Crystal, Symmetry, Functional, Atomic volume [Å3/atom], experiment
HgCdTa2O7, Imma, DFT-HSE06, 12.9, -
AlSF, #156, DFT-r2SCAN, 19.5, -
(NH₄)₃RbSn₄Cl₁₂, #1, r²SCAN+rVV10, 19.9, -
ScCo₇Ga₁₆, #1, DFT-r2SCAN, 15.0, -
CaLaMgFeO₆, #7, r²SCAN+rVV10, 11.1, -
Au₃Zn, #166, DFT-r2SCAN, 16.8, Au3Zn (Cmce): volume = 16.26 Å³/atom (diffraction)
YFe₂, #164, r²SCAN+rVV10, 18.3, -
Ca₄ThB₁₀C₁₀, #83, DFT-r2SCAN, 10.7, -